Crystal, Space group, System, measured, Functional, Remark, Volume [Å³ per atom]
Sc2ZrCo3, P4/mmm, -, -, r2SCAN+rVV10, -, 15.7
Mg2Sn2Se3Te, Cm, -1% (100) biaxial strain, -, GGA-PBEsol, -, 24.6
BiSBr, P21/m, -0.8% (100) biaxial strain, unstrained BiSBr (Pnma): volume = 26.00 Å³/atom (diffraction), MACE-MPA-0+D3(BJ) (machine-learned potential), -, 30.1
LiCuGa2Se4, I-42m, -, -, BEEF-vdW, -, 23.5
LaZnSi, P-6m2, +1% biaxial strain in the (0001) plane, -, LDA, -, 21.7
MgSe2, R-3m, +2.4% (0001) biaxial strain, -, GGA-PBEsol, -, 25.4
Pd2Sn3, P-3m1, -, -, LAK, -, 23.1
AgCu3Al4, Cmmm, -, -, MACE-MPA-0 (machine-learned potential), -, 14.3
La3SbBiAs, C2/c, -, -, GGA-PBEsol, -, 32.4
Sr2AlAsO6, Fm-3m, -, -, GGA-PBEsol, -, 10.7
VAu4, C2/m, -, -, BEEF-vdW, -, 17.9
CuNi2InSb, P3m1, -, -, PET-OMat-S (machine-learned potential), -, 16.2
RbLiSnCl6, P312, -, -, PET-OMat-S+D3(BJ) (machine-learned potential), -, 29.3
wolframite-type NiWO4, -, +0.75% (010) biaxial strain, unstrained NiWO4 (P2/c): volume = 10.65 Å³/atom (diffraction), MACE-MPA-0 (machine-learned potential), not the ground state, 11.4
SrCd2Ge2, I4/mmm, -, volume = 24.18 Å³/atom (diffraction), r²SCAN, -, 23.9
Hf2GeN4, I-42d, -1.2% strain applied along the [001] axis, -, GGA-PBEsol, -, 12.5
NaCaScF6, P3, -, -, LDA, -, 10.5
AlVO4, F-43m, -, -, MS2, -, 21.2
In2AlP2As, I-4m2, P = 1 GPa, -, GFN1-xTB (tight binding), -, 24.4
MgFeO4, Pnc2, -, -, HSE06, -, 9.9
Cs2RbTlF4, P2/m, -, -, HSE12s, -, 24.8
Ba2ZrSnO6, P4/mmm, -, -, AM05, -, 14.4
HfCo3Al2, P4/mmm, -, -, r2SCAN+rVV10, -, 12.5
Y3Cu3SiGe2, P-62m, -, -, GGA-PBEsol, -, 17.8